[PBE+D3] GaAl2BAs4 (Cm), pressure: 2 GPa: cell volume per atom = 20.2 Å³/atom
[DFT-PBE] La5Si3 (I4/mcm): cell volume per atom = 27.9 Å³/atom; vs experiment: volume = 28.05 Å³/atom (diffraction)
[DFT-r2SCAN] β-Ti3Au (Pm-3n): cell volume per atom = 16.5 Å³/atom; vs experiment: volume = 16.54 Å³/atom (diffraction)
[DFT-PBE] CrPdGe (Pnma): cell volume per atom = 15.5 Å³/atom